Simulation summary

EAM (force field) predicts that AuCoZr4 [I422, #97] has a volume per atom of 20.5 Å3/atom.

r²SCAN gives a two-dimensional (2D) nanosheet of GeSb2Se4 [R3m, #160] (1-layer-thick film) (remark: doubtful: it includes the strain energy of another functional's geometry) a formation energy of -0.21 eV atom⁻¹.

PW91 predicts that LiBSiO4 [I-4, #82] has a calculated widest DOS gap near the Fermi level EF of 6.671 eV and a calculated E_gap (HOMO-LUMO) of 6.671 eV.

MACE-MPA-0 (machine-learned potential) gives BaSrZn2O2S2 [Amm2] a bulk modulus B of 61 GPa.

PET-OMat-S (machine-learned potential) predicts that ZrWC2 [P-6m2] (remark: without LO-TO splitting) has a highest-frequency Γ mode without LO–TO splitting of 725 cm⁻¹.

PET-MAD-S 1.6 (machine-learned potential) gives Ge2Sb2Te5 [Cm] a volume per atom of 31.9 Å3/atom.

HSEsol gives ordered GaAs0.5Sb0.5 [P3m1, #156] a calculated E_gap of 0.00 eV. Measurements on GaAs0.5Sb0.5 (alloy, F-43m) find a band gap of 0.81 eV.

r2SCAN+D3(BJ) gives a sheet of AuCuO4F2 [C2] (1 layer) a valence band maximum below the vacuum level of 7.29 eV.

GGA-PBEsol predicts that GaIn2SbAs2 [P3m1, #156] has a unit-cell edge length a of 4.309 Å and a c lattice constant of 10.63 Å.

SevenNet-0 (machine-learned potential) gives PtAuSn8 [C222] a shear modulus (VRH average) of 8.61 GPa and a Young's modulus (Voigt–Reuss–Hill average) of 24.51 GPa.

PET-MAD-S 1.6 (machine-learned potential) gives SnCu2Ag [Pmmn, #59] a formation energy of 0.07 eV atom⁻¹.

GGA-PBEsol predicts that ZrSiS [P4/nmm, #129] has a volume per atom of 16.6 Å3/atom. As measured, ZrSiS (P4/nmm) has a volume of 16.95 Å³/atom (diffraction).

PBE+D3(BJ) predicts that ordered WS1.5Se0.5 [P3m1, #156] has a unit-cell edge length a of 3.183 Å and a c lattice constant of 12.28 Å.

LDA predicts that the point defect Nb_Ti in ordered Hf0.75Ti0.25N [Pm-3m, #221] (1-in-4 replacement) (remark: doubtful: it includes the strain energy of another functional's geometry) has an energy of substitution of 1.39 eV.

GGA-PBEsol gives the point defect Sb_As in Ag3AsS3 [R3c, #161] (1-in-4 replacement) an energy of substitution of -0.27 eV.

rVV10 predicts that a two-dimensional (2D) nanosheet of SnGe3S2Se2 [Pm, #6] (1-layer-thick film) (remark: doubtful) has a conduction band minimum below the vacuum level of 3.53 eV.

GGA-PBEsol gives GeSi3O8 [Cmmm] a unit-cell edge length a of 5.990 Å, a cell parameter along the b axis of 6.036 Å and a c lattice constant of 5.467 Å.

PET-MAD-S 1.6 (machine-learned potential) predicts that Zr3HfC2N2 [Cmmm, #65] has a volume per atom of 12.5 Å3/atom.

GGA-PBE predicts that PdSeS [P21/c, #14] (remark: doubtful: it includes the strain energy of another functional's geometry) has a formation energy of -0.24 eV atom⁻¹.

r2SCAN+rVV10 predicts that O substituting for N (site 2 of 2) in BN [P-6m2] (1 in 18) has a net μ_spin per cell of 1 Bohr magnetons and a maximum local spin moment of 0.083 Bohr magnetons.

GGA-PBE gives the point defect Ta_Nb in Nb2SrBa3O9 [P-3m1, #164] (1-in-4 replacement) an energy of substitution of -0.53 eV.

GGA-PBEsol predicts that α-quartz SiO2 [P3121] has a volume per atom of 12.9 Å3/atom. As measured, SiO2 (P3121) has a volume of 12.58 Å³/atom (diffraction).

GGA-PBE gives the point defect As_C (site 6 of 6) in TiSiC2 [P3m1, #156] (1-in-24 replacement) (remark: doubtful) a net μ_spin per cell of 0.000 Bohr magnetons and a maximum local spin moment of 0.000 Bohr magnetons.

PBE+D3(BJ) gives NbO2 [P63/mmc, #194] a formation energy of -2.26 eV atom⁻¹. As measured, Nb2O4 (I41/a) has a formation enthalpy of -387.8 kcal/mol, or -2.803 eV/atom (298 K).

GGA-PBEsol gives the Al2CuRh (110) surface [P4/mmm, #123] (thickness t = 8.4 Å) an electronic density of states near the Fermi level (within about 0.2 eV) of 0.430 states/eV per atom.

PET-OMAD-S (machine-learned potential) predicts that GaAlP2 [R3m] has an elastic modulus C44 of 38.15 GPa.

r²SCAN predicts that the neutral point defect V_Si (site 1 of 7) in CGe4Si7 [Cm, #8] (36-atom host supercell) has an avg. 1NN radial relaxation around the defect (+ outward, − inward) of -0.390 Å and a maximum change in position of a host atom of 0.946 Å.

PBE+D3(BJ) predicts that ZnSn5O6 [Pm, #6] has a bulk modulus B of 36 GPa.

GGA-PBE predicts that the Hf3Sb (0001) surface [P63/mmc, #194] (thickness t = 7.7 Å) has an electronic density of states near the Fermi level (within about 0.2 eV) of 1.107 states/eV per atom.

LDA predicts that a sheet of SnGeS2Se2 [Pm] (1 layer) has a cleavage energy Ecl of 0.25 J/m2.

GGA-PBEsol gives the point defect Pd_Au in AuSrSi3 [I4mm, #107] (1 in every 9, with +0.75% equibiaxial strain parallel to (001) in the ordered crystal's frame) an energy of substitution of -0.76 eV.

GGA-PBE predicts that the neutral point defect V_Se (6-fold site) in MnNi6Se8 [Fm-3m, #225] (30-atom host supercell) (remark: doubtful) has a net μ_spin per cell of 4.799 Bohr magnetons.